Ti3NbAl2Ru6 in C2/m; DFT-r2SCAN; mean atomic volume 14.3 Å^3/atom
tetragonal Sc3In2Al in P4/mmm; vdW-DF-cx; mean atomic volume 20.8 Å^3/atom
rhombohedral LuAl3O6 in R3; r²SCAN+D3(BJ)-ATM; mean atomic volume 9.5 Å^3/atom
orthorhombic VNbSiGe in Pmm2; HSE03; mean atomic volume 15.0 Å^3/atom
Sr3Ca3CoCu2Al3 in Cm, at 0.5 GPa; PET-OMat-S (machine-learned potential); mean atomic volume 30.1 Å^3/atom
cubic ZrFe4Au in F-43m; EAM (force field); mean atomic volume 13.4 Å^3/atom
tetragonal VGe2 (vanadium digermanide) in I4/mmm; DFT-HSE06; mean atomic volume 14.3 Å^3/atom
rhombohedral CdMg6S7 in R3m; DFT-r2SCAN; mean atomic volume 23.1 Å^3/atom
trigonal Pt3SSe5 in P3m1; rev-vdW-DF2; mean atomic volume 20.8 Å^3/atom
tetragonal TiSiO4 (titanium orthosilicate) in I41md; DFT-HSE06; mean atomic volume 9.0 Å^3/atom
orthorhombic NaBiTi2O6 (sodium bismuth titanate) in Pmm2; DFT-PBEsol (remark: doubtful: it relaxed to a cell whose proportions differ from the given one's by over 8%); mean atomic volume 12.1 Å^3/atom
Ta5VC3 in P3m1; MACE-MPA-0 (machine-learned potential); mean atomic volume 13.4 Å^3/atom
monoclinic Si (silicon) in P21/m, pressure: 2 GPa; modified Tersoff (force field); mean atomic volume 20.2 Å^3/atom; vs observed: Si (Fd-3m) at ambient pressure: volume 20.02 Å³/atom (300 K, diffraction)
rhombohedral Sr2Ir3Cu in R-3m; vdW-DF-cx; mean atomic volume 18.5 Å^3/atom
rhombohedral BaSnTe2 in R-3m; mBEEF; mean atomic volume 38.4 Å^3/atom
Zn2SSe in I41/amd, at 2 GPa; SevenNet-l3i5 (machine-learned potential); mean atomic volume 17.7 Å^3/atom